NiFeP2S6 (space group #5) | PBEsol | density of states within about 0.2 eV of the Fermi level 0.431 states/eV per atom | spin polarisation near the Fermi level -77.18 % | largest spin moment on one atom 3.052 μB
calcium chloride (space group #225), +2% biaxial strain parallel to (001) | AM05 | static permittivity 13; vs experimental value: unstrained CaCl2 (deformed rutile, Pnnm): static permittivity 10.5
TaWN2 (space group Pmm2) | MACE-MPA-0 (machine-learned potential) | volume 10 Å³/atom
graphite (carbon) (space group #194), shear strain of +2.25% between the [1-100] and [11-20] directions | vdW-DF-cx | energy relative to the unstrained cell 5.794 meV/atom | shear stress 9.692 GPa
kesterite copper nickel tin sulfide, -1.5% biaxial strain parallel to (001) | PBEsol | computed band gap 0.0 eV; vs experimental value: Cu2NiSnS4 (phase not stated): optical gap 1.35 eV (direct, Cu-rich and Ni-poor film, Tauc plot)
Nb5Si3 (space group I4/mcm), +3% biaxial strain in the (001) plane, other dimensions held | PBEsol | computed band gap 0.0 eV; vs experimental value: unstrained Nb5Si3 (I4/mcm): band gap 0 eV (metallic, no gap)
tin diselenide, two-dimensional crystal, strained +2.4% along both in-plane axes | SevenNet-l3i5 (machine-learned potential) | energy relative to the unstrained cell 7.964 meV/atom | mean in-plane stress, positive in tension 1.132 N/m
D023 MnPd3 (space group I4/mmm) | PBEsol (remark: doubtful: it includes the strain energy of another functional's geometry) | energy of formation -0.2 eV/atom
NaCl-type indium antimonide, +0.5% uniaxial deformation along [111] | PBEsol | computed band gap 0.0 eV; vs experimental value: unstrained InSb (zincblende, F-43m): band gap 0.17 eV (300 K)
GeAsSe, two-dimensional crystal | HSE06@PBE | computed smallest direct gap 2.551 eV
HZO (space group #7), +1.6% uniaxial deformation along [010] | SCAN | hole mass (harmonic mean over directions) 2.086 m_e
Sr2ZrHfO6 (space group Fm-3m) | HSE06@PBE | computed smallest direct gap 5.370 eV
ZrSiN2 (space group P4/mmm) | PET-MAD-S 1.6 (machine-learned potential) | shear modulus (Hill average) 99.09 GPa | Young's modulus (Hill average) 255.0 GPa | elastic constant C11 349.6 GPa | elastic constant C12 137.2 GPa | elastic constant C13 109.1 GPa | elastic constant C33 382.0 GPa
PbZnS2 (space group R-3m) | PET-MAD-S 1.6 (machine-learned potential) (remark: without LO-TO splitting) | top optical phonon 278 cm-1
rock-salt silver chloride, -3% biaxial strain parallel to (111) | MACE-MPA-0 (machine-learned potential) | volume 22 Å³/atom; vs experimental value: unstrained AgCl (Fm-3m): volume 21.33 Å³/atom (diffraction)
sodium magnesium fluoride (space group #62), +3% uniaxial deformation along [100] | PBE+D3 | energy relative to the unstrained cell 3.607 meV/atom | uniaxial stress, positive in tension 3.276 GPa